DFT results

optPBE-vdW run on magnesium cadmium selenide MgCdSe2 [Pc, no. 7] finished: V/N = 27 Å^3/atom
HSE06+D3 run on SiSSe [C2/m, no. 12], -4.5% biaxial strain in the (001) plane finished: V/N = 26 Å^3/atom
mBEEF run on IrCoCu2Al4 [Cmm2] finished: V/N = 13 Å^3/atom
HISS run on Au2BaBP [I4mm, no. 107] finished: V/N = 23 Å^3/atom
HSE12s run on Sr2CdBi2 intermetallic [Cmc21, no. 36] finished: V/N = 36 Å^3/atom
BEEF-vdW run on Cu2AlGaI8 [C2] finished: V/N = 41 Å^3/atom
AM05 run on SnBa6GeO2 [Fm-3m, no. 225] finished: V/N = 31 Å^3/atom
PET-MAD-S 1.6 (machine-learned potential) run on TaW3GeSi7 [P4mm, no. 99] finished: V/N = 14 Å^3/atom
HSE06 run on PdNi2ZnCd2 [I4mm] finished: V/N = 15 Å^3/atom
r²SCAN+rVV10 run on tetradymite (Bi2Te2S), -2% uniaxial strain along [11-20] finished: V/N = 32 Å^3/atom; vs expt.: unstrained Bi2Te2S (R-3m): volume = 32.29 Å³/atom (diffraction)
PBEsol run on Mg2GeO4 [Fd-3m], -2% biaxial strain in the (001) plane finished: V/N = 10 Å^3/atom; vs expt.: unstrained Mg2GeO4 (Fd-3m): volume = 10.01 Å³/atom (diffraction)
PBEsol run on Ga2Se2Te [I41md, no. 109] finished: V/N = 28 Å^3/atom; vs expt.: volume = 28.26 Å³/atom (diffraction)
PET-OMat-S (machine-learned potential) run on Cr2Ir [Cmcm] finished: V/N = 13 Å^3/atom
PET-OMAD-S (machine-learned potential) run on ScGaAl2N4 [Pmm2], +2% biaxial strain in the (001) plane finished: V/N = 12 Å^3/atom
GAM run on potassium iridium selenide KIrSe2 [R-3m, no. 166] finished: V/N = 24 Å^3/atom
optPBE-vdW run on Cu2PbSrO2Te2 [P3m1, no. 156] finished: V/N = 23 Å^3/atom
r2SCAN run on zinc nickel aluminum phosphide ZnNi4AlP [P4/mmm, no. 123] finished: V/N = 12 Å^3/atom
LDA run on Mg4SSe3 [Pm-3m, no. 221], -1% uniaxial strain along [001] finished: V/N = 19 Å^3/atom
BEEF-vdW run on HfCoNiGa intermetallic [Imm2, no. 44] finished: V/N = 14 Å^3/atom
SCAN run on RbAlPH [P63mc], +1.5% biaxial strain in the (0001) plane finished: V/N = 22 Å^3/atom
PBEsol run on lanthanum tantalum nickel germanide LaTaNi2Ge2 [P-3m1, no. 164] finished: V/N = 17 Å^3/atom
MS1 run on rubidium barium tin telluride Rb2BaSn2Te4 [C2/m, no. 12] finished: V/N = 41 Å^3/atom
SevenNet-l3i5 (machine-learned potential) run on HfV2Ga4 intermetallic [I4/mmm, no. 139] finished: V/N = 15 Å^3/atom
r2SCAN run on scheelite yttrium niobate finished: V/N = 12 Å^3/atom; vs expt.: YNbO4 (C2/c): volume = 12.22 Å³/atom (diffraction)
LDA run on Mg2NiPd intermetallic [Fm-3m, no. 225] finished: V/N = 14 Å^3/atom
HSE06 run on NiCu2Sn4 intermetallic [C2/m, no. 12] finished: V/N = 19 Å^3/atom
HSE06 run on C3Si7 [R3m, no. 160] (remark: doubtful: this method may have relaxed the cell to another structure than the given one) finished: V/N = 14 Å^3/atom
PET-OMAD-S+D3(BJ) (machine-learned potential) run on LaTeCl [P63mc] finished: V/N = 31 Å^3/atom
LDA run on CdSe (cadmium selenide) [Cmc21, no. 36] finished: V/N = 27 Å^3/atom; vs expt.: CdSe (P63mc): volume = 28.05 Å³/atom (diffraction)
PBEsol run on HgNa2SiS2Se2 [C2, no. 5] finished: V/N = 23 Å^3/atom
r²SCAN+SOC run on Zn3Hg2S2Te3 [Imm2, no. 44] finished: V/N = 27 Å^3/atom
PBEsol run on cesium rubidium sulfide Cs3Rb5S4 [Pm, no. 6] finished: V/N = 36 Å^3/atom